Within PET-MAD-S 1.6 (machine-learned potential), Ta₄Ir (space group No. 87) is found to have a volume per atom of 17.1 Å^3/atom.

Within rigid-ion Morse (force field), Sn2SiGeO8 (space group I-4m2) is found to have a volume per atom of 11.2 Å^3/atom.

Ni₃AuBi₈ (space group No. 148) was studied in MACE-MPA-0 (machine-learned potential), where its volume per atom equals 25.2 Å^3/atom.

Within PET-OMat-S (machine-learned potential), FeCoPdNi (space group No. 99) is found to have a volume per atom of 12.3 Å^3/atom.

Within SevenNet-0 (machine-learned potential), Hf₃TiMn₃Ir (space group No. 47) is found to have a volume per atom of 15.5 Å^3/atom.

ordered KHfBr₂.₅Cl₀.₅ (space group No. 38) was studied in MACE-MPA-0 (machine-learned potential), where its volume per atom equals 31.4 Å^3/atom.

ilmenite-type calcium metastannate was studied in SevenNet-0 (machine-learned potential), where its volume per atom equals 13.9 Å^3/atom. Experimentally, it has a volume of 13.29 Å³/atom (diffraction).

Within HSE06, VCo₂Ge (space group No. 139) is found to have a volume per atom of 11.8 Å^3/atom.

NaAuPbSe₂ (space group No. 13) was studied in BEEF-vdW, where its volume per atom equals 29.1 Å^3/atom.

NdIrP (space group No. 109) was studied in MACE-MPA-0 (machine-learned potential), where its volume per atom equals 19.8 Å^3/atom.

Within PET-OMat-S (machine-learned potential), Ti2NbCo3 (space group Imma) is found to have a volume per atom of 13.4 Å^3/atom.

Cr₆AlGe (space group No. 200) was studied in PBEsol, where its volume per atom equals 11.7 Å^3/atom.

Within EAM (force field), Au₄Ag₃Al (space group No. 123) (remark: doubtful: it relaxed to a cell whose proportions differ from the given one's by over 8%) is found to have a volume per atom of 16.8 Å^3/atom.

Al₄N₂PAs (space group No. 8) was studied in MACE-MPA-0 (machine-learned potential), where its volume per atom equals 15.6 Å^3/atom.

Li9BiSb2 (space group Immm) was studied in PBEsol, where its volume per atom equals 17.5 Å^3/atom.

Within PET-OMAD-S (machine-learned potential), ordered ZrSe₁.₇₅S₀.₂₅ (space group No. 160) is found to have a volume per atom of 24.5 Å^3/atom.